| Formula | Symmetry | Case | Method | Remark | Result | experimental value |
|---|---|---|---|---|---|---|
| Si3C2Ge | Cm | -1.6% biaxial strain in the (001) plane | PBEsol | - | volume per atom 12.7 Å³/atom | - |
| TiSi5N8 | I-4, No. 82 | at 9 gigapascals | LDA | - | volume per atom 9.5 Å³/atom | - |
| Sn5ZnO6 | Pmm2, No. 25 | under uniaxial strain of -2% in the [010] direction | r2SCAN+D3(BJ) | - | volume per atom 17.1 Å³/atom | - |
| Dy4FeBi2 | I-42d, No. 122 | - | PBE | - | cell length a 8.826 Å; c-axis length 9.797 Å | - |
| Ti2TaNbW4 | P2/m | - | SCAN | doubtful: it includes the strain energy of another functional's geometry | enthalpy of formation -0.02 eV per atom | - |
| W2MoO9 | P-3m1, No. 164 | biaxially strained by +0.75% in the (0001) plane | PBEsol | - | strain along the (0001) plane normal -0.871 % | - |
| CdTiPAs | R3m, No. 160 | biaxially strained by -1% in the (0001) plane | PBEsol | - | energy relative to the unstrained structure 1.376 meV per atom; half-trace of the in-plane stress tensor (compression negative) -0.812 GPa | - |
| akimotoite (MgSiO3) | R-3 | - | GW (G0W0@PBEsol) | - | calculated E_gap 8.97 eV | MgSiO3 (enstatite, Pbca): band gap = 8.8 eV (300 K, normal-incidence specular reflectance) |
| NbW3S8 | Pmm2, No. 25 | biaxially strained by -0.5% in the (010) plane | PBE+D3(BJ) | doubtful | density of states N(E) averaged over approximately EF ± 0.4 eV 0.232 states/eV per atom | - |
| NbWO5 | Amm2 | - | PBEsol | - | density of states N(E) averaged over approximately EF ± 0.2 eV 0.437 states/eV per atom | - |
| Cs3Bi | Fm-3m, No. 225 | at 2 gigapascals | r2SCAN+D3(BJ)-ATM | - | static εr 13.4 | - |
| Ga2AlAs2Sb | Imm2, No. 44 | - | PBEsol | - | wavenumber of the lowest-lying optical phonon at the Brillouin zone centre (negative if imaginary) 58.59 1/cm | - |
| ZnSiN2 | R3m, No. 160 | at 10 gigapascals | MS2 | doubtful | me* 0.25 m₀ | - |
| wurtzite ZnSe | P63mc, No. 186 | biaxially strained by +2% in the (0001) plane | PBEsol | doubtful | static εr 10.5 | unstrained ZnSe (F-43m): static permittivity = 9.1 (clamped) |
| ZrCrN2 | P4/mmm, No. 123 | - | PW91 | - | calculated E_gap 0.00 eV | - |
| trigonal Te | - | - | PBE+SOC | - | C44 26.97 GPa; polycrystalline Poisson's ratio ν (Hill average) 0.217; longitudinal sound speed in the polycrystalline material 2.528 km/s; S-wave velocity of the polycrystalline material 1.520 km/s; Debye temperature derived from elastic moduli 152.5 K | C44 = 31.2 GPa (trigonal, single crystal, constant electric field), Poisson's ratio = 0.33 (hexagonal), longitudinal speed of sound = 2610 m/s (hexagonal, 293 K), transverse speed of sound = 1.41 km/s (polycrystal, 98% dense, ultrasonic pulse-echo), Debye temperature = 153 K (trigonal) |
| Li2N2S3O3 | C2, No. 5 | under uniaxial strain of +2% in the [100] direction | PBE | - | calculated E_gap 0.50 eV | - |
| Hf2SSe3 | P3m1 | -1% biaxial strain in the (0001) plane | PBE+D3(BJ) | - | cell length a 3.649 Å; c-axis length 12.05 Å; D_calc 7.481 g/cm3; mean nearest-neighbour (NN) spacing 2.615 Å; minimum first-shell coordination distance d_min of S 2.533 Å; largest S–ligand distance in the first coordination shell 2.533 Å | - |
| HT-LiCoO2 | - | biaxially strained by -1.5% in the (11-20) plane | PBEsol | doubtful | harmonic mean of the directional hole effective masses 4.029 m₀ | - |
| 15R-SiC | - | - | r²SCAN | - | me* 0.35 m₀ | electron mass = 1 m_e (15R) |
| Pt2NiCuAl5 | P3m1, No. 156 | at 4.5 gigapascals | PBEsol | - | density of states N(E) averaged over approximately EF ± 0.2 eV 0.478 states/eV per atom | - |
| Ca2NH | P-3m1, No. 164 | - | PBE | - | arithmetic mean of the Voigt and Reuss shear moduli 23.29 GPa; modulus of elasticity (Hill average) 60.08 GPa; C11 126.5 GPa; C12 39.39 GPa; C13 0.93 GPa | - |
| Cd3SnSe3Te | P3m1, No. 156 | fixed Cd3ZnSe3Te cell | PBEsol | - | calculated direct gap Eg,dir 0.699 eV | - |
| Cu3TaTe4 | P-43m, No. 215 | - | PBE | - | harmonic mean of the directional hole effective masses 0.431 m₀ | - |